Computed values

Mn2VO4 in C2/m (on the lattice of Zn2VO4) was studied in HISS, where its largest spin moment on one atom equals 4.105 μB.

Within r²SCAN, Sr3Be3Sb2AsH3 in R3 is found to have a mean electronic relative permittivity of 8.303 and a long-wavelength refractive index (mean over directions) of 2.881.

CdS in R3m was studied in SG4 (remark: doubtful), where its mean electronic relative permittivity equals 6.180 and its long-wavelength refractive index (mean over directions) equals 2.486. Experiment gives CdS (P63mc) an electronic permittivity of 5.25 (average over crystal directions) and a refractive index of 2.34 (single crystal, typical approximate value).

TiSiC2 in P6_3mc was studied in GGA-PBEsol, where its lowest optical phonon at the zone centre (negative if imaginary) equals 103.4 cm⁻¹.

Within r²SCAN, Hf4AuC2P in P-6m2 is found to have a resistivity from phonons at 300 K (in the basal plane) of 30.76 μΩ cm, a resistivity from phonons at 300 K (along c) of 232.9 μΩ cm, an electron-phonon coupling constant λ of 0.438 and an electrons' mean free path at 300 K of 5.425 nm.

SrAgAs in P63/mmc was studied in GGA-PBEsol (remark: without LO-TO splitting), where its highest zone-center phonon frequency equals 183 cm⁻¹.

LaNiIn2Si in Imm2 (using the LaPdIn2Si cell parameters) was studied in r²SCAN, where its density of states within about 0.2 eV of the Fermi level equals 0.280 states/eV per atom.

ZnHg2SSe2 in Cmc2_1 was studied in r²SCAN (remark: doubtful: the gap is so narrow that the bands may be inverted), where its hole mass (harmonic mean over directions) equals 0.080 m_e.